compound	space group	theory	remark	result	experiment
HfSn2Se6 (hafnium tin selenide)	C2/m	PET-OMat-S+D3(BJ) (machine-learned potential)	-	G_VRH 18.47 GPa; Hill Young's modulus EH 47.41 GPa	-
Al3InAs4 (aluminum indium arsenide)	P-43m	PBEsol	-	G_VRH 35.50 GPa; Hill Young's modulus EH 90.71 GPa; ΔE_mix vs. F-43m InAs and F-43m AlAs 8.759 meV atom⁻¹; Poisson's ratio (Hill) 0.278; HV (empirical estimate) 5.361 GPa; polycrystalline P-wave velocity 5.199 km s⁻¹	-
Ge3Sn3N8	P-6	PET-MAD-S 1.6 (machine-learned potential)	-	G_VRH 54.04 GPa; Hill Young's modulus EH 139.7 GPa; second-order elastic constant C11 174.9 GPa; second-order elastic constant C12 90.03 GPa; second-order elastic constant C13 48.81 GPa; second-order elastic constant C33 294.8 GPa	-
Hf2S3Se	Cm	PET-OMAD-S+D3(BJ) (machine-learned potential)	-	G_VRH 32.77 GPa; Hill Young's modulus EH 79.48 GPa; Poisson's ratio (Hill) 0.213	-
SbI3Cl3F5	P1	SevenNet-0+D3(BJ) (machine-learned potential)	-	G_VRH 2.92 GPa; Hill Young's modulus EH 8.00 GPa; highest zone-center phonon frequency of the computed cell 536.6 cm^-1; Poisson's ratio (Hill) 0.370	-
W2Mo2S7Se	P3m1	GFN1-xTB (tight binding)	doubtful: it relaxed to a cell whose proportions differ from the given one's by over 8%	G_VRH 30.24 GPa; Hill Young's modulus EH 77.20 GPa; second-order elastic constant C11 174.6 GPa; second-order elastic constant C12 37.06 GPa	-
chalcopyrite CuInSe2	I-42d	LDA	-	G_VRH 24.34 GPa; Hill Young's modulus EH 65.28 GPa; second-order elastic constant C11 87.68 GPa; second-order elastic constant C12 58.50 GPa; second-order elastic constant C13 58.75 GPa; second-order elastic constant C33 87.95 GPa	shear modulus = 21.81 GPa (polycrystal, 295 K, from pulse-echo speeds of sound), Young's modulus = 68.8 GPa (chalcopyrite, ultrasound)
Sn2Si2Ge3C	Cm	PET-MAD-S 1.6 (machine-learned potential)	-	G_VRH 38.20 GPa; Hill Young's modulus EH 97.54 GPa; highest zone-center phonon frequency of the computed cell 545.2 cm^-1	-